1. La3HfBi5 [P6_3/mcm]: r²SCAN+rVV10 volume per atom 30.1 A^3/atom; vs experimental value: volume 29.77 Å³/atom (293 K, diffraction)
2. YbP5 [P21]: r2SCAN volume per atom 20.0 A^3/atom
3. C4H6CoN14 [P-1]: r²SCAN+rVV10 volume per atom 9.9 A^3/atom; vs experimental value: volume 10.45 Å³/atom (293 K, diffraction)
4. Hf3PdAl3Ge2 [P-62m]: r2SCAN volume per atom 17.1 A^3/atom
5. MnPd8As2 [Cm]: r2SCAN volume per atom 15.5 A^3/atom
6. C20H10Cl2N2 [C2/c]: r²SCAN+rVV10 volume per atom 10.6 A^3/atom
7. zircon-type dysprosium vanadate: r2SCAN volume per atom 13.2 A^3/atom; vs experimental value: volume 13.34 Å³/atom (diffraction)
8. Y5Co4Si10 [P4/mbm]: r2SCAN volume per atom 16.4 A^3/atom
9. CaZnTi2O6 [C2/c]: r2SCAN volume per atom 13.7 A^3/atom
10. antiperovskite Fe3AgN: r2SCAN volume per atom 11.7 A^3/atom
11. Ta2Pd9Al [P4/mmm]: r2SCAN volume per atom 15.0 A^3/atom
12. Ca3TcO6 [R-3]: r2SCAN volume per atom 13.7 A^3/atom
13. TlInZrBr6 [P-31c]: r²SCAN+rVV10 volume per atom 35.9 A^3/atom
14. BiMnIn2S6 [P2_1/m]: r²SCAN+rVV10 volume per atom 24.3 A^3/atom
15. Ca6SnGe2 [Immm]: r2SCAN volume per atom 29.8 A^3/atom
16. PbO (lead(II) oxide) [P2_12_12_1]: r2SCAN volume per atom 19.8 A^3/atom; vs experimental value: PbO (P4/nmm): volume 19.64 Å³/atom (diffraction)